Computed values

## baddeleyite (ZrO₂), substitutional indium on the zirconium site, site fraction 1/16
DFT (r2SCAN) results
lattice constant a: 5.185 angstrom
unit-cell parameter b: 5.216 angstrom
c: 5.338 angstrom
mean dopant-site bond length (CN = 7): 2.224 angstrom
relative variation of the volume per atom: 0.531 %

## Ta₃NaK₂O₉ (space group P3̄m1)
DFT (r2SCAN) results
lattice constant a: 5.623 angstrom
c: 6.883 angstrom

## Pd₃SrSi (space group C2/m), substitutional platinum on the palladium site (12-fold site), site fraction 1/18
DFT (r2SCAN) results
lattice constant a: 8.453 angstrom
unit-cell parameter b: 8.479 angstrom
c: 5.274 angstrom
mean dopant-site bond length (CN = 2): 2.395 angstrom
relative variation of the volume per atom: -0.093 %

## A15 AuNb₃, substitutional scandium on the gold site, site fraction 1/8
DFT (r2SCAN) results
lattice constant a: 5.232 angstrom
mean dopant-site bond length (CN = 12): 2.934 angstrom
relative variation of the volume per atom: 0.868 %

## NaCl-type CdS
DFT (r2SCAN) results
lattice constant a: 5.454 angstrom
experiment: a = 5.464 Å (powder)

## Cu₃FeO₆ (space group Cmmm), substitutional nitrogen on the oxygen site (4-fold site), site fraction 1/18
DFT (r2SCAN) results
remark: not the ground state; doubtful
lattice constant a: 7.202 angstrom
unit-cell parameter b: 9.598 angstrom
c: 2.871 angstrom
mean dopant-site bond length (CN = 2): 1.915 angstrom
relative variation of the volume per atom: -0.594 %

## wurtz-stannite HgCu₂SiS₄
hybrid DFT (HSE06) results
lattice constant a: 7.634 angstrom
unit-cell parameter b: 6.512 angstrom
c: 6.289 angstrom
D_calc: 5.141 g/cm³
avg. NN distance rNN: 2.235 angstrom
average nearest-neighbor distance around Cu (CN = 4): 2.334 angstrom
experiment: a = 7.592, b = 6.484, c = 6.269 Å (cell quoted from ICSD entry 627928, on the paper's own axes), density 5.218 g/cm³ (wurtz-stannite, 300 K, X-ray)

## VTi₄O₈ (space group C2/m)
DFT (r2SCAN) results
lattice constant a: 10.02 angstrom
unit-cell parameter b: 5.886 angstrom
c: 5.732 angstrom

## AlCoGe (space group P4/nmm), substitutional silicon on the germanium site, site fraction 1/8
DFT (r2SCAN) results
lattice constant a: 3.911 angstrom
c: 5.474 angstrom
mean dopant-site bond length (CN = 10): 2.581 angstrom
relative variation of the volume per atom: -0.770 %

## ZnCu₄Sr₂Si₃ (space group C222), substitutional gallium on the silicon site (4-fold site), site fraction 1/9
DFT (r2SCAN) results
lattice constant a: 5.964 angstrom
unit-cell parameter b: 5.966 angstrom
c: 9.887 angstrom
mean dopant-site bond length (CN = 4): 2.536 angstrom
relative variation of the volume per atom: 0.730 %

## Mn₃VTe₈, 2D sheet
DFT (r2SCAN) results
lattice constant a: 7.620 angstrom
vertical distance between the top and bottom atoms: 3.181 angstrom

## Cr₃CN (space group Cmcm)
DFT (r2SCAN) results
lattice constant a: 2.770 angstrom
unit-cell parameter b: 9.177 angstrom
c: 6.830 angstrom

## Ti3Nb3Al10 (space group Cmmm), Ta substituting for Nb (next to 12 Al), 1 in 6
DFT (r2SCAN) results
lattice constant a: 7.832 angstrom
unit-cell parameter b: 16.64 angstrom
c: 3.911 angstrom
mean dopant-site bond length (CN = 12): 2.836 angstrom
relative variation of the volume per atom: -0.071 %

## NbMoAlC (space group P63mc)
DFT (r2SCAN) results
lattice constant a: 3.070 angstrom
c: 13.60 angstrom

## Sc4AlN5 (space group I4/m), Sn substituting for Sc, 1 in 12
DFT (r2SCAN) results
lattice constant a: 6.991 angstrom
c: 4.464 angstrom
mean dopant-site bond length (CN = 6): 2.220 angstrom
relative variation of the volume per atom: 0.139 %

## Mo₂O₃, film, in (101̄1) orientation,, thickness t ≈ 10 Å
DFT-PBEsol results
lattice constant a: 4.631 angstrom
unit-cell parameter b: 11.42 angstrom
avg. NN distance rNN: 1.987 angstrom
vertical distance between the top and bottom atoms: 8.986 angstrom

## Zn3V2O8 (space group Cmce), Te substituting for V, 1 in 4
hybrid DFT (HSE06) results
lattice constant a: 6.152 angstrom
unit-cell parameter b: 11.81 angstrom
c: 8.349 angstrom
mean dopant-site bond length (CN = 4): 1.941 angstrom
relative variation of the volume per atom: 4.239 %

## Pb2TiNbO6 (space group P4/mmm), Bi substituting for Pb, 1 in 8
DFT (r2SCAN) results
lattice constant a: 4.019 angstrom
c: 7.999 angstrom
mean dopant-site bond length (CN = 12): 2.822 angstrom
relative variation of the volume per atom: 0.874 %

## Pt₂₀IrRh₁₅ (space group Cm)
DFT (r2SCAN) results
lattice constant a: 11.65 angstrom
unit-cell parameter b: 11.60 angstrom
c: 8.699 angstrom

## NiCsC₂N₂Cl (space group I4/mmm)
DFT (r2SCAN) results
lattice constant a: 7.100 angstrom
c: 11.02 angstrom

## Zn₃Be₂Se₅ (space group R3m)
hybrid DFT (HSE06) results
lattice constant a: 3.875 angstrom
c: 47.76 angstrom

## CuCsS₄ (space group P2₁2₁2₁), substitutional silver on the copper site, dopant: Ag, 25%
hybrid DFT (HSE06) results
lattice constant a: 5.376 angstrom
unit-cell parameter b: 9.136 angstrom
c: 13.93 angstrom
mean dopant-site bond length (CN = 4): 2.553 angstrom
relative variation of the volume per atom: 2.038 %

## V2Mn3Al (space group P4/mmm), Ti substituting for Mn (next to 6 Mn and 8 V), 1 in 12
DFT-PBEsol results
lattice constant a: 2.883 angstrom
c: 8.602 angstrom
mean dopant-site bond length (CN = 14): 2.677 angstrom
relative variation of the volume per atom: 1.593 %

## PdTa (space group P4/nmm), substitutional antimony on the tantalum site, site fraction 1/16
DFT (r2SCAN) results
lattice constant a: 3.287 angstrom
c: 6.084 angstrom
mean dopant-site bond length (CN = 14): 3.002 angstrom
relative variation of the volume per atom: 0.257 %

## 3R-CuLaO₂, substitutional iron on the copper site, site fraction 1/8
DFT-PBEsol results
lattice constant a: 3.830 angstrom
c: 16.75 angstrom
mean dopant-site bond length (CN = 2): 1.775 angstrom
relative variation of the volume per atom: 0.105 %

## CdPb₅Se₃Te₃ (space group P1)
DFT-PBEsol results
lattice constant a: 4.378 angstrom
unit-cell parameter b: 7.594 angstrom
c: 11.58 angstrom

## Ni₃Pt₃Mo (space group P6₃/m), substitutional cobalt on the nickel site, site fraction 1/12
DFT (r2SCAN) results
lattice constant a: 7.058 angstrom
c: 4.319 angstrom
mean dopant-site bond length (CN = 12): 2.638 angstrom
relative variation of the volume per atom: 0.220 %

## AuTi (space group P4/mmm)
DFT (r2SCAN) results
lattice constant a: 2.907 angstrom
c: 3.958 angstrom

## BiAg₃Se₄ (space group I4̄2m), substitutional magnesium on the silver site (site 1 of 2), site fraction 1/12
DFT (r2SCAN) results
lattice constant a: 6.109 angstrom
c: 12.19 angstrom
mean dopant-site bond length (CN = 4): 2.600 angstrom
relative variation of the volume per atom: 0.359 %

## V₂TiHf₂S₁₀ (space group P3̄m1), substitutional iron on the vanadium site, site fraction 1/6
r2SCAN+rVV10 results
lattice constant a: 3.480 angstrom
c: 28.48 angstrom
mean dopant-site bond length (CN = 6): 2.373 angstrom
relative variation of the volume per atom: 0.481 %

## Al₂CaO₄ (space group P2₁/m), substitutional hafnium on the aluminum site (site 2 of 2), site fraction 1/8
hybrid DFT (HSE06) results
lattice constant a: 5.657 angstrom
unit-cell parameter b: 3.823 angstrom
c: 7.248 angstrom
mean dopant-site bond length (CN = 6): 2.052 angstrom
relative variation of the volume per atom: 6.511 %

## stannite Cu2CdSiTe4 (space group I-42m), Re substituting for Cd, 1 in 4
DFT (r2SCAN) results
lattice constant a: 6.117 angstrom
c: 11.82 angstrom